Computed values

MoReS4 (Cm) | DFT-LDA | DOS within ~0.2 eV of E_F 0.414 states/eV per atom
AlCu (R-3m), +1.2% uniaxial strain along [0001] | GGA-PBEsol | DOS within ~0.2 eV of E_F 0.304 states/eV per atom | average Fermi velocity 9.505 10⁵ m/s | E_strained − E_unstrained 1.295 meV/atom | σ (uniaxial, tension positive) 2.736 GPa
CoAuSi2As2 (No. 160), constrained to the CoZnSi2As2 lattice | GGA-PBEsol | DOS within ~0.2 eV of E_F 0.527 states/eV per atom
Mg2AuAg (No. 225), biaxial ε_∥ = +1.5%, (111) plane | GGA-PBE | DOS within ~0.2 eV of E_F 0.281 states/eV per atom | average Fermi velocity 12.41 10⁵ m/s | average of the two in-plane principal stresses (tension taken as positive) 2.095 GPa
AgNiAsCl (No. 160), (0001) biaxial strain, ε_∥ = +1.6%, ε_⊥ = 0 | GGA-PBEsol | DOS within ~0.2 eV of E_F 0.597 states/eV per atom | average Fermi velocity 3.355 10⁵ m/s | E_strained − E_unstrained 4.074 meV/atom | average of the two in-plane principal stresses (tension taken as positive) 2.042 GPa
fluorite-type nickel disilicide | DFT-LDA | DOS within ~0.2 eV of E_F 0.287 states/eV per atom | average Fermi velocity 6.776 10⁵ m/s
CrNiSe2 (No. 164) | r2SCAN meta-GGA | DOS within ~0.2 eV of E_F 0.357 states/eV per atom | average Fermi velocity 3.301 10⁵ m/s | degree of spin polarisation around E_F 99.83 % | maximum local spin moment 3.213 Bohr magnetons
ε-triiron nitride | GGA-PBEsol | DOS within ~0.2 eV of E_F 0.859 states/eV per atom | degree of spin polarisation around E_F -35.14 % | maximum local spin moment 1.960 Bohr magnetons; vs measured: ordered moment 2.2 μB (powder, for Fe, 4.2 K, time-of-flight neutron diffraction)
SnCuO2 (P4mm) | optB88-vdW | DOS within ~0.2 eV of E_F 0.392 states/eV per atom | average Fermi velocity 3.478 10⁵ m/s
Pt5AlP (P4/mmm) | GGA-PBE | DOS within ~0.2 eV of E_F 0.145 states/eV per atom
IrAgCuIn (No. 47) | GGA-PBEsol | DOS within ~0.2 eV of E_F 0.272 states/eV per atom | average Fermi velocity 6.790 10⁵ m/s
TiMo (Cmmm), -2.4% uniaxial strain along [010] | GGA-PBE | DOS within ~0.2 eV of E_F 1.310 states/eV per atom | average Fermi velocity 4.201 10⁵ m/s | E_strained − E_unstrained 4.404 meV/atom | σ (uniaxial, tension positive) -3.303 GPa
HfNb3N4 (No. 44) | r2SCAN meta-GGA | DOS within ~0.2 eV of E_F 0.334 states/eV per atom
HfTi (Cm) | optB86b-vdW | DOS within ~0.2 eV of E_F 1.039 states/eV per atom
BaMg2Pb2 (P4/nmm) | TPSS (remark: doubtful) | DOS within ~0.2 eV of E_F 0.233 states/eV per atom
ReAg (No. 65) | GGA-PBE | DOS within ~0.2 eV of E_F 0.808 states/eV per atom | average Fermi velocity 5.264 10⁵ m/s
breithauptite (nickel antimonide), (0001) biaxial strain, ε_∥ = +2%, ε_⊥ = 0 | GGA-PBEsol | DOS within ~0.2 eV of E_F 0.569 states/eV per atom | average Fermi velocity 5.705 10⁵ m/s | E_strained − E_unstrained 11.39 meV/atom | average of the two in-plane principal stresses (tension taken as positive) 5.260 GPa
VN (P63/mmc), -3% biaxial strain in the (0001) plane, other dimensions held | r2SCAN meta-GGA | DOS within ~0.2 eV of E_F 0.368 states/eV per atom | average Fermi velocity 3.034 10⁵ m/s | E_strained − E_unstrained 39.61 meV/atom | average of the two in-plane principal stresses (tension taken as positive) -26.14 GPa
ScFeS3 (No. 221) | GGA-PBE | DOS within ~0.2 eV of E_F 0.908 states/eV per atom | degree of spin polarisation around E_F -68.31 % | maximum local spin moment 2.189 Bohr magnetons
MoReSe3S, isolated sheet, ε_xx = +2.4%, other strain components zero, x ∥ shortest lattice vector | DFT-LDA | DOS within ~0.2 eV of E_F 0.561 states/eV per atom
In3Ge2 (R-3m) | r2SCAN+rVV10 | DOS within ~0.2 eV of E_F 0.467 states/eV per atom
NbC (niobium carbide) (No. 156) | GGA-PBE | DOS within ~0.2 eV of E_F 0.768 states/eV per atom
HfNbN2 (No. 187) | GGA-PBE | DOS within ~0.2 eV of E_F 0.348 states/eV per atom | average Fermi velocity 4.531 10⁵ m/s
ZnGeN2 (zinc germanium nitride) (No. 187) | PBE+D3(BJ) | DOS within ~0.2 eV of E_F 0.371 states/eV per atom | average Fermi velocity 3.293 10⁵ m/s
InGaPSb (No. 6), biaxial ε_∥ = +0.75%, (001) plane | DFT-LDA | DOS within ~0.2 eV of E_F 0.085 states/eV per atom
MnFeCo (No. 156), uniaxial [11-20] strain of +1.6% | vdW-DF-cx (remark: doubtful) | DOS within ~0.2 eV of E_F 1.406 states/eV per atom | average Fermi velocity 2.861 10⁵ m/s | degree of spin polarisation around E_F -3.43 % | maximum local spin moment 0.732 Bohr magnetons
CuIn2Sn2 (No. 15), uniaxial [010] strain of -1.5% | GGA-PBEsol (remark: doubtful: the k-mesh, or the interpolation on it, may be too coarse) | DOS within ~0.2 eV of E_F 0.361 states/eV per atom
Na4PNF2 (No. 156) | DFT-LDA | DOS within ~0.2 eV of E_F 0.176 states/eV per atom
W3Mo5 (C2), +1.2% biaxial strain in the (001) plane | r2SCAN meta-GGA | DOS within ~0.2 eV of E_F 0.516 states/eV per atom | average of the two in-plane principal stresses (tension taken as positive) 5.501 GPa
PtAu (No. 123), biaxial ε_∥ = -1%, (110) plane | GGA-PBE | DOS within ~0.2 eV of E_F 0.839 states/eV per atom | average Fermi velocity 4.737 10⁵ m/s | E_strained − E_unstrained 1.049 meV/atom | average of the two in-plane principal stresses (tension taken as positive) -1.115 GPa
AuCu3Sn4 (No. 12), applied [010]–[100] shear of +1.5% | PW91 | DOS within ~0.2 eV of E_F 0.335 states/eV per atom | E_strained − E_unstrained 0.558 meV/atom | shear stress 0.616 GPa
ordered Cd0.1Zn0.9 (No. 38), biaxial ε_∥ = -1.5%, (001) plane | WC (remark: doubtful: the k-mesh, or the interpolation on it, may be too coarse) | DOS within ~0.2 eV of E_F 0.212 states/eV per atom